PBE gives Ti substituting for Ga in In3GaO6 [R3] (1 in 4) a unit cell dimension a of 5.476 angstrom, a lattice parameter c of 14.51 angstrom, an average distance from the impurity site to the 6 nearest atoms of 2.022 angstrom and a lattice volume change on a per-atom basis of 1.241 %. r2SCAN gives a Si-for-Ga substitution in AlGaInBSb4 [Cm, #8] (1-in-4 replacement) a unit cell dimension a of 15.92 angstrom, a cell length b of 4.248 angstrom, a lattice parameter c of 7.398 angstrom, an average distance from the impurity site to the 4 nearest atoms of 2.664 angstrom and a lattice volume change on a per-atom basis of 0.062 %. r2SCAN predicts that Sc2MgGeO6 [P2_1/c, #14] has a unit cell dimension a of 5.011 angstrom, a cell length b of 5.329 angstrom, a lattice parameter c of 8.967 angstrom, a ρ_calc of 4.711 g/cm3, an average nearest-neighbor distance of 1.937 angstrom and a cell angle beta (conventional cell) of 123.6 deg. r2SCAN gives a La-for-Sr substitution in intermetallic SrAg2 [Imma, #74] (12.5% La-doped) a unit cell dimension a of 4.801 angstrom, a cell length b of 7.702 angstrom, a lattice parameter c of 8.265 angstrom, an average distance from the impurity site to the 16 nearest atoms of 3.554 angstrom and a lattice volume change on a per-atom basis of -0.379 %. r2SCAN gives a S-for-Se substitution in Cu2TlSe2 (copper thallium selenide) [I4/mmm, #139] (10% S-doped) a unit cell dimension a of 3.845 angstrom, a lattice parameter c of 14.26 angstrom, an average distance from the impurity site to the 4 nearest atoms of 2.322 angstrom and a lattice volume change on a per-atom basis of -0.939 %. PBEsol predicts that a Pd-for-Ti substitution in HfTiO4 (hafnium titanate) [P2_1/m, #11] (1-in-4 replacement) has a unit cell dimension a of 6.061 angstrom, a cell length b of 3.904 angstrom, a lattice parameter c of 9.398 angstrom, an average distance from the impurity site to the 5 nearest atoms of 1.949 angstrom and a lattice volume change on a per-atom basis of 0.942 %. PBEsol predicts that Si substituting for Al in rhombohedral LaAlO3 [R-3c] (1 in 8) has a unit cell dimension a of 5.323 angstrom, a lattice parameter c of 13.04 angstrom, an average distance from the impurity site to the 6 nearest atoms of 1.804 angstrom and a lattice volume change on a per-atom basis of -1.131 %. r2SCAN predicts that Ga2AlAs3 [Imm2] has a unit cell dimension a of 4.014 angstrom, a cell length b of 12.03 angstrom, a lattice parameter c of 5.666 angstrom, a ρ_calc of 4.749 g/cm3, an average nearest-neighbor distance of 2.454 angstrom and a shortest interatomic distance of 2.452 angstrom. PBE predicts that B substituting for Si in GeSi2O6 [C2] (1 in 8) has a unit cell dimension a of 8.757 angstrom, a cell length b of 4.924 angstrom, a lattice parameter c of 5.506 angstrom, an average distance from the impurity site to the 4 nearest atoms of 1.476 angstrom and a lattice volume change on a per-atom basis of -3.378 %. PBE predicts that InF3 (indium fluoride) [R-3c, #167] has a unit cell dimension a of 5.540 angstrom and a lattice parameter c of 14.63 angstrom. Measurements on InF3 (R-3c) find a = 5.41, c = 14.377 Å (diffraction). PBE gives a Sb-for-Cd substitution in CdZnTe2 (cadmium zinc telluride) [R3m, #160] (1-in-7 replacement) a unit cell dimension a of 4.511 angstrom, a lattice parameter c of 22.76 angstrom, an average distance from the impurity site to the 4 nearest atoms of 3.004 angstrom and a lattice volume change on a per-atom basis of 1.954 %. PBE predicts that Y2ScAlN4 (yttrium scandium aluminum nitride) [P2/m, #10] has a unit cell dimension a of 5.678 angstrom, a cell length b of 3.268 angstrom, a lattice parameter c of 5.722 angstrom, a ρ_calc of 5.105 g/cm3, an average nearest-neighbor distance of 2.265 angstrom and a cell angle beta (conventional cell) of 110.5 deg. PBE predicts that an Al-for-Si substitution (next to 3 Li and 4 Si) in Li2ZnSi3 (lithium zinc silicide) [Cm, #8] (1-in-12 replacement) has a unit cell dimension a of 7.053 angstrom, a cell length b of 4.076 angstrom, a lattice parameter c of 6.619 angstrom, an average distance from the impurity site to the 7 nearest atoms of 2.636 angstrom and a lattice volume change on a per-atom basis of 1.276 %. PBEsol predicts that SnSi2Ge3 [I-4m2, #119] has a unit cell dimension a of 4.047 angstrom, a lattice parameter c of 17.28 angstrom, a ρ_calc of 4.610 g/cm3, an average nearest-neighbor distance of 2.456 angstrom and a mean interatomic distance between tin and its 4 nearest neighbouring atoms of 2.592 angstrom. PBEsol predicts that NbSi2C3 [P3m1, #156] has a unit cell dimension a of 3.149 angstrom, a lattice parameter c of 8.058 angstrom, a ρ_calc of 4.441 g/cm3, an average nearest-neighbor distance of 1.927 angstrom and a shortest interatomic distance of 1.902 angstrom. PBE predicts that a Ti-for-Sn substitution in Ba2ZrSnO6 (barium zirconium tin oxide) [Fm-3m, #225] (1-in-4 replacement) has a unit cell dimension a of 8.379 angstrom, an average distance from the impurity site to the 6 nearest atoms of 2.028 angstrom and a lattice volume change on a per-atom basis of -1.345 %. PBEsol gives an O-for-N substitution (site 8 of 8) in Ge3Si3N8 [Pm, #6] (6.25% O-doped) a unit cell dimension a of 7.957 angstrom, a cell length b of 3.003 angstrom, a lattice parameter c of 7.887 angstrom, an average distance from the impurity site to the 3 nearest atoms of 1.876 angstrom and a lattice volume change on a per-atom basis of 1.158 %. PBEsol gives an O-for-N substitution (site 2 of 6) in TaWN2 (tantalum tungsten nitride) [Pmm2, #25] (8.33% O-doped) a unit cell dimension a of 2.887 angstrom, a cell length b of 2.878 angstrom, a lattice parameter c of 14.97 angstrom, an average distance from the impurity site to the 6 nearest atoms of 2.232 angstrom and a lattice volume change on a per-atom basis of 0.249 %. PBEsol predicts that a Si-for-N substitution (next to 1 Ge and 3 Zn) in ZnGeN2 (zinc germanium nitride) [R3m, #160] (biaxially strained by -0.8% in the ordered crystal's own (0001) plane, 1 out of 14) has a unit cell dimension a of 3.158 angstrom, a lattice parameter c of 16.25 angstrom, an average distance from the impurity site to the 4 nearest atoms of 2.239 angstrom and a lattice volume change on a per-atom basis of 2.783 %. PBE predicts that Ga substituting for B in zinc-blende BP [F-43m] (1 in 27) has a unit cell dimension a of 4.586 angstrom, an average distance from the impurity site to the 4 nearest atoms of 2.201 angstrom and a lattice volume change on a per-atom basis of 2.474 %. PBE predicts that spinel magnesium orthosilicate has a unit cell dimension a of 8.149 angstrom. Measurements on it find a = 8.075 Å (ringwoodite (spinel), synthetic). PBE gives N substituting for O (site 2 of 3) in Ta2O5 [Cmmm] (10% N) a unit cell dimension a of 3.905 angstrom, a cell length b of 13.15 angstrom, a lattice parameter c of 3.900 angstrom, an average distance from the impurity site to the 3 nearest atoms of 2.097 angstrom and a lattice volume change on a per-atom basis of 1.174 %. r2SCAN predicts that NbW2MoSi8 [Cmmm] has a unit cell dimension a of 4.561 angstrom, a cell length b of 7.896 angstrom and a lattice parameter c of 9.118 angstrom. PBEsol gives tetragonal tungsten disilicide (biaxially strained by -0.5% in the (001) plane) a unit cell dimension a of 3.188 angstrom and a lattice parameter c of 7.835 angstrom. Experimentally, unstrained WSi2 (C11, tetragonal, I4/mmm) has a = 3.211, c = 7.829 Å.